Calculated properties

With DFT-PBEsol, we obtain for RuCo4Si5 (P4/mmm) an elastic constant C33 of 407.4 GPa, an elastic constant C44 of 69.96 GPa, a Poisson's ratio (Hill average) of 0.367, a longitudinal speed of sound in a polycrystal of 6.812 km/s, a transverse speed of sound in a polycrystal of 3.126 km/s and an elastic Debye temperature of 474.4 K.
Calculations on Sc6IrAs2 (P-62m) with DFT-PBEsol yield an elastic constant C33 of 130.3 GPa, an elastic constant C44 of 66.26 GPa, a Poisson's ratio (Hill average) of 0.293, a longitudinal speed of sound in a polycrystal of 5.167 km/s, a transverse speed of sound in a polycrystal of 2.795 km/s and an elastic Debye temperature of 344.5 K.
Calculations on Ti2HfCN2 (No. 164) with DFT-PBEsol yield an elastic constant C33 of 498.9 GPa, an elastic constant C44 of 208.6 GPa and a Poisson's ratio (Hill average) of 0.218.
Calculations on ScCu4P2 (No. 166) with DFT-PBEsol yield an elastic constant C33 of 209.6 GPa, an elastic constant C44 of 51.18 GPa, a Poisson's ratio (Hill average) of 0.343, a longitudinal speed of sound in a polycrystal of 5.609 km/s, a transverse speed of sound in a polycrystal of 2.744 km/s and an elastic Debye temperature of 389.4 K.
With DFT (r2SCAN), we obtain for V4Al5 (No. 139) an elastic constant C33 of 198.7 GPa, an elastic constant C44 of 60.48 GPa, a Poisson's ratio (Hill average) of 0.309, a longitudinal speed of sound in a polycrystal of 7.235 km/s, a transverse speed of sound in a polycrystal of 3.800 km/s and an elastic Debye temperature of 522.2 K.
In experiments on PdPb2 (I4/mcm), the Debye temperature is 147 K (single crystal, calorimetric, normal-state low-temperature specific heat). Calculations on PdPb2 (No. 140) with hybrid DFT (HSE06) yield an elastic constant C33 of 116.2 GPa, an elastic constant C44 of 15.15 GPa, a Poisson's ratio (Hill average) of 0.364, a longitudinal speed of sound in a polycrystal of 2.888 km/s, a transverse speed of sound in a polycrystal of 1.337 km/s and an elastic Debye temperature of 156.6 K.
Calculations on CaZn2TeO6 (No. 146) with DFT-PBEsol yield an elastic constant C33 of 193.4 GPa, an elastic constant C44 of 50.08 GPa, a Poisson's ratio (Hill average) of 0.331, a longitudinal speed of sound in a polycrystal of 6.120 km/s, a transverse speed of sound in a polycrystal of 3.076 km/s and an elastic Debye temperature of 450.9 K.
Calculations on Zr6GaBi2 (No. 189) with DFT-PBEsol yield an elastic constant C33 of 146.7 GPa, an elastic constant C44 of 64.96 GPa, a Poisson's ratio (Hill average) of 0.291, a longitudinal speed of sound in a polycrystal of 4.625 km/s, a transverse speed of sound in a polycrystal of 2.511 km/s and an elastic Debye temperature of 297.1 K.